Simulation summary

When Mn9CoPt2 [P-3m1] is calculated with HSE06 (remark: not the ground state), the computed Eg is 0.00 eV.
We ran HSE06 on Al3 Ga1 N5 Sc1 [#1] and found that its computed Eg is 4.52 eV.
We ran PBEsol on InGaSTe [Pm] and found that its computed Eg is 0.76 eV.
When Cd4 Mg1 S1 Se4 [#160] (constrained to the MgZn₄SSe₄ lattice) is calculated with PBEsol, the computed Eg is 1.09 eV.
We ran HSE06+D3(BJ) on Hf1 Pt2 Se5 Te1 [#156] (-0.8% equibiaxial strain in (0001)) and found that its computed Eg is 0.41 eV.
When Al1 Au1 Ti1 [#216] is calculated with LDA, the computed Eg is 0.77 eV.
When 1T-germanium(II) iodide is calculated with SCAN0, the computed Eg is 3.31 eV. In the lab, it shows a band gap of 2.59 eV (optical measurement).
When YB2C2 [P4/mbm] (on the lattice of LaB2C2) is calculated with SCAN, the computed Eg is 0.00 eV. When unstrained YB2C2 (P4/mbm) is measured, the band gap is 0 eV (a metal, no gap).
We ran r²SCAN+D3(BJ) on Bi1 I6 Li2 Na1 [#146] (-1.5% equibiaxial strain in (0001)) and found that its computed Eg is 3.05 eV.
We ran WC on Al3 Ge1 [#221] and found that its computed Eg is 0.00 eV.
When FeIr4 [I4/m] is calculated with PBEsol+DMFT (remark: not the ground state), the computed Eg is 0.00 eV.
When Li3 P1 S1 Se3 [#8] is calculated with GW (G₀W₀@HSE06), the computed Eg is 4.05 eV.
When Al3 Fe1 Pd2 [#164] is calculated with HSE06 (remark: not the ground state), the computed Eg is 0.00 eV.
We ran SG4 on Ag2 Hg1 Se1 Si1 Te3 [#8] and found that its computed Eg is 0.20 eV.
We ran HSE06+D3(BJ) on Sn3S2Se4 [Cm] (+1.5% biaxial strain in the (001) plane) and found that its computed Eg is 1.47 eV.
When Au3 Nb1 Se1 Te3 [#160] is calculated with r²SCAN0, the computed Eg is 2.39 eV.